Simulation summary

CuF4Li in C2/m, No. 12; HSE06 hybrid DFT; calculated band gap 3.26 eV
AlN3Y4 in P63/mmc, No. 194; HSE06 hybrid DFT; calculated band gap 0.00 eV
K3NaSe2 in Ibam; HSE06 hybrid DFT; calculated band gap 2.96 eV
CaRb2Se4Sn2 in C2/m, No. 12; HSE06 hybrid DFT; calculated band gap 1.19 eV
Ba4CaIr3O12 in C2/m, No. 12; HSE06 hybrid DFT; calculated band gap 0.17 eV
SbF3 (antimony(III) fluoride) in R-3, No. 148; HSE06 hybrid DFT; calculated band gap 5.90 eV [experiment: SbF3 (Ama2): optical gap = 4.3 eV (UV-vis-NIR absorption edge)]
Cu3NbSTe3 in R3m, No. 160; HSE06 hybrid DFT; calculated band gap 1.44 eV
AgScF5 in Immm; HSE06 hybrid DFT; calculated band gap 2.87 eV
IrNbO6Sr2 in C2/m, No. 12; HSE06 hybrid DFT; calculated band gap 2.73 eV
Ba2SnTe3 in C2/c, No. 15; HSE06 hybrid DFT; calculated band gap 2.21 eV
AlGe2MgY in P3m1, No. 156; HSE06 hybrid DFT; calculated band gap 0.00 eV
Fr2Te in Fm-3m, No. 225; HSE06 hybrid DFT; calculated band gap 2.12 eV
La6Pt2Se3S in C2/m; HSE06 hybrid DFT; calculated band gap 0.00 eV
CdTe (cadmium telluride) in I4/m, No. 87; r²SCAN+rVV10; calculated band gap 1.27 eV [experiment: CdTe (F-43m): band gap = 1.45 eV (bulk)]
Al2CrCuRh4 in P4/mmm, No. 123; r2SCAN meta-GGA; calculated band gap 0.00 eV
CsH2 in C2/m, No. 12; HSE06 hybrid DFT; calculated band gap 3.53 eV
BrI5NbRb2 in I4mm, No. 107; HSE06 hybrid DFT; calculated band gap 1.42 eV
IrO3Yb in Cmcm, No. 63; HSE06 hybrid DFT; calculated band gap 1.78 eV
Ti3Zr in Pmmn, No. 59; r2SCAN meta-GGA; calculated band gap 0.00 eV [experiment: Ti0.75Zr0.25 (alloy, α (hcp), P63/mmc): band gap = 0 eV (a metal, no gap)]
Ga2InMg in Pmmn, No. 59; r2SCAN meta-GGA; calculated band gap 0.00 eV
PaPu4O10 in I4/m; r²SCAN+U; calculated band gap 0.00 eV
Cl6HgTh in R-3, No. 148; HSE06 hybrid DFT; calculated band gap 3.99 eV
MgNSc2Y in P4/mmm, No. 123; r2SCAN meta-GGA; calculated band gap 0.00 eV
HfSi2Zr in Pmn21, No. 31; HSE06 hybrid DFT; calculated band gap 0.00 eV
Fe3O12ReSr4 in Im-3m, No. 229; HSE06 hybrid DFT; calculated band gap 1.46 eV
InNiPdPt in F-43m, No. 216; r2SCAN meta-GGA; calculated band gap 0.00 eV
C15H10N2O2S in Cc, No. 9; HSE06 hybrid DFT; calculated band gap 3.80 eV
Li2Np2VS6 in C2/m; HSE06 hybrid DFT; calculated band gap 1.36 eV
C17H19MnO2 in P-1, No. 2; HSE06 hybrid DFT; calculated band gap 4.09 eV
TaTe2 in P63/mmc; HSE06 hybrid DFT; calculated band gap 0.00 eV [experiment: TaTe2 (C2/m): band gap = 0 eV (metallic, no gap)]
NSbSr2Zn in P21/m, No. 11; HSE06 hybrid DFT; calculated band gap 1.02 eV
B20 iron germanide in P213, No. 198; HSE06 hybrid DFT; calculated band gap 0.00 eV [experiment: band gap = 0 eV (a metal, no gap)]